DFT results

HSE06 predicts that corundum-type Nb<sub>2</sub>Mg<sub>4</sub>O<sub>9</sub> has a ΔE<sub>f</sub> of -2.90 eV per atom. Measurements on Nb2Mg4O9 (P-3c1) find a formation enthalpy of -4424 kJ/mol (powder, DSC heat of reaction of MgO with Nb2O5).
HSE06 predicts that a (100)-cut slab of gadolinium orthovanadate (~7 Å thick, outermost O replaced by Se) has a net magnetic moment μ of 1.17 μ_B/atom.